r2SCAN+rVV10, quasi-harmonic to first order predicts that Cs<sub>2</sub>GeSe<sub>3</sub> (space group C2/m, monoclinic) has a r2SCAN-calculated average linear thermal expansivity at room temperature of 26.9 10⁻⁶/K, a Grüneisen γ (300 K, r²SCAN) of 1.09 and a (∂P/∂T)_V at room temperature (r2SCAN) of 1.17 MPa/K. r2SCAN, quasi-harmonic to first order predicts that YCo2Si2 (space group I4/mmm) has a r2SCAN-calculated average linear thermal expansivity at room temperature of 8.4 10⁻⁶/K, an average linear thermal expansion coefficient from 300 to 1000 K calculated with r2SCAN of 9.4 10⁻⁶/K, a Grüneisen γ (300 K, r²SCAN) of 1.53, a (∂P/∂T)_V at room temperature (r2SCAN) of 3.83 MPa/K, a linear thermal expansion coefficient along the a axis at room temperature (r2SCAN) of 10.1 10⁻⁶/K and a r2SCAN b-axis CTE at room temperature of 10.1 10⁻⁶/K. r2SCAN, quasi-harmonic to first order predicts that karrooite (Ti<sub>2</sub>MgO<sub>5</sub>) (space group Cmcm, orthorhombic) has a r2SCAN-calculated average linear thermal expansivity at room temperature of 7.2 10⁻⁶/K, an average linear thermal expansion coefficient from 300 to 1000 K calculated with r2SCAN of 8.8 10⁻⁶/K, a Grüneisen γ (300 K, r²SCAN) of 1.38, a (∂P/∂T)_V at room temperature (r2SCAN) of 3.69 MPa/K, a linear thermal expansion coefficient along the a axis at room temperature (r2SCAN) of 3.2 10⁻⁶/K and a r2SCAN b-axis CTE at room temperature of 7.4 10⁻⁶/K. Experiment gives Ti2MgO5 (Cmcm) a linear thermal expansion coefficient of 10.2 10⁻⁶/K (pseudobrookite, 298 to 873 K, in situ neutron powder diffraction) and a linear thermal expansion coefficient of 8.22 10⁻⁶/K (298 to 773 K). r2SCAN, quasi-harmonic to first order predicts that Ti<sub>4</sub>Au<sub>2</sub>N<sub>3</sub> (space group P-3m1, trigonal) has a r2SCAN-calculated average linear thermal expansivity at room temperature of 9.7 10⁻⁶/K, an average linear thermal expansion coefficient from 300 to 1000 K calculated with r2SCAN of 10.8 10⁻⁶/K, a Grüneisen γ (300 K, r²SCAN) of 2.11, a (∂P/∂T)_V at room temperature (r2SCAN) of 5.88 MPa/K, a linear thermal expansion coefficient along the a axis at room temperature (r2SCAN) of 10.5 10⁻⁶/K and a r2SCAN b-axis CTE at room temperature of 10.5 10⁻⁶/K. r2SCAN, quasi-harmonic to first order gives VGaO<sub>4</sub> (space group C2/m, monoclinic) a r2SCAN-calculated average linear thermal expansivity at room temperature of 7.7 10⁻⁶/K, an average linear thermal expansion coefficient from 300 to 1000 K calculated with r2SCAN of 8.9 10⁻⁶/K, a Grüneisen γ (300 K, r²SCAN) of 1.22 and a (∂P/∂T)_V at room temperature (r2SCAN) of 3.21 MPa/K. r2SCAN, quasi-harmonic to first order gives 3C-SiC (space group F-43m) a r2SCAN-calculated average linear thermal expansivity at room temperature of 2.5 10⁻⁶/K, an average linear thermal expansion coefficient from 300 to 1000 K calculated with r2SCAN of 4.3 10⁻⁶/K, a Grüneisen γ (300 K, r²SCAN) of 0.77 and a (∂P/∂T)_V at room temperature (r2SCAN) of 1.64 MPa/K. As measured, it has a linear thermal expansion coefficient of 4 10⁻⁶/K (cubic, single crystal, whisker). As measured, SiC (phase not stated) has a Grüneisen parameter of 0.76 (300 K). r2SCAN+rVV10, quasi-harmonic to first order gives SnCs<sub>2</sub>Se<sub>2</sub>S (space group C2/m, monoclinic) a r2SCAN-calculated average linear thermal expansivity at room temperature of 26.3 10⁻⁶/K, a Grüneisen γ (300 K, r²SCAN) of 1.15 and a (∂P/∂T)_V at room temperature (r2SCAN) of 1.21 MPa/K. r2SCAN, quasi-harmonic to first order gives Tc<sub>2</sub>WSi (space group Fm-3m, cubic) a r2SCAN-calculated average linear thermal expansivity at room temperature of 6.6 10⁻⁶/K, an average linear thermal expansion coefficient from 300 to 1000 K calculated with r2SCAN of 7.0 10⁻⁶/K, a Grüneisen γ (300 K, r²SCAN) of 2.16 and a (∂P/∂T)_V at room temperature (r2SCAN) of 5.90 MPa/K. r2SCAN, quasi-harmonic to first order predicts that rocksalt BaO (space group Fm-3m, cubic) has a r2SCAN-calculated average linear thermal expansivity at room temperature of 15.2 10⁻⁶/K, an average linear thermal expansion coefficient from 300 to 1000 K calculated with r2SCAN of 15.7 10⁻⁶/K, a Grüneisen γ (300 K, r²SCAN) of 1.86 and a (∂P/∂T)_V at room temperature (r2SCAN) of 3.39 MPa/K. Experimentally, BaO (Fm-3m) has a linear thermal expansion coefficient of 17.8 10⁻⁶/K (mean) and a Grüneisen parameter of 1.56. r2SCAN, quasi-harmonic to first order predicts that Ti<sub>4</sub>Na<sub>2</sub>O<sub>9</sub> (space group C2/m, monoclinic) has a r2SCAN-calculated average linear thermal expansivity at room temperature of 7.7 10⁻⁶/K, an average linear thermal expansion coefficient from 300 to 1000 K calculated with r2SCAN of 8.9 10⁻⁶/K, a Grüneisen γ (300 K, r²SCAN) of 0.95 and a (∂P/∂T)_V at room temperature (r2SCAN) of 2.59 MPa/K. r2SCAN, quasi-harmonic to first order predicts that Ca2MgTeO6 (space group P21/c) has a r2SCAN-calculated average linear thermal expansivity at room temperature of 9.5 10⁻⁶/K, an average linear thermal expansion coefficient from 300 to 1000 K calculated with r2SCAN of 11.1 10⁻⁶/K, a Grüneisen γ (300 K, r²SCAN) of 1.43 and a (∂P/∂T)_V at room temperature (r2SCAN) of 3.85 MPa/K. r2SCAN, quasi-harmonic to first order gives La<sub>2</sub>OTe<sub>2</sub> (space group Ibam, orthorhombic) a r2SCAN-calculated average linear thermal expansivity at room temperature of 14.5 10⁻⁶/K, an average linear thermal expansion coefficient from 300 to 1000 K calculated with r2SCAN of 14.8 10⁻⁶/K, a Grüneisen γ (300 K, r²SCAN) of 1.85 and a (∂P/∂T)_V at room temperature (r2SCAN) of 2.55 MPa/K. r2SCAN, quasi-harmonic to first order gives OsSc<sub>2</sub> (space group I4/mmm, tetragonal) a r2SCAN-calculated average linear thermal expansivity at room temperature of 7.3 10⁻⁶/K, an average linear thermal expansion coefficient from 300 to 1000 K calculated with r2SCAN of 8.0 10⁻⁶/K, a Grüneisen γ (300 K, r²SCAN) of 0.80, a (∂P/∂T)_V at room temperature (r2SCAN) of 1.53 MPa/K, a linear thermal expansion coefficient along the a axis at room temperature (r2SCAN) of 4.4 10⁻⁶/K and a r2SCAN b-axis CTE at room temperature of 4.4 10⁻⁶/K. r2SCAN+rVV10, quasi-harmonic to first order gives CsAsS3 (space group C2/m) a r2SCAN-calculated average linear thermal expansivity at room temperature of 35.8 10⁻⁶/K, a Grüneisen γ (300 K, r²SCAN) of 1.25 and a (∂P/∂T)_V at room temperature (r2SCAN) of 1.53 MPa/K. r2SCAN, quasi-harmonic to first order predicts that LaF<sub>3</sub> (space group Pnma, orthorhombic) has a r2SCAN-calculated average linear thermal expansivity at room temperature of 9.2 10⁻⁶/K, an average linear thermal expansion coefficient from 300 to 1000 K calculated with r2SCAN of 10.3 10⁻⁶/K, a Grüneisen γ (300 K, r²SCAN) of 1.02 and a (∂P/∂T)_V at room temperature (r2SCAN) of 2.62 MPa/K. When LaF3 (hexagonal, P-3c1) is measured, the linear thermal expansion coefficient is 17 10⁻⁶/K. r2SCAN, quasi-harmonic to first order predicts that AlRuLu<sub>2</sub> (space group P4/mmm, tetragonal) has a r2SCAN-calculated average linear thermal expansivity at room temperature of 9.2 10⁻⁶/K, an average linear thermal expansion coefficient from 300 to 1000 K calculated with r2SCAN of 9.6 10⁻⁶/K, a Grüneisen γ (300 K, r²SCAN) of 1.30, a (∂P/∂T)_V at room temperature (r2SCAN) of 2.58 MPa/K, a linear thermal expansion coefficient along the a axis at room temperature (r2SCAN) of 6.7 10⁻⁶/K and a r2SCAN b-axis CTE at room temperature of 6.7 10⁻⁶/K.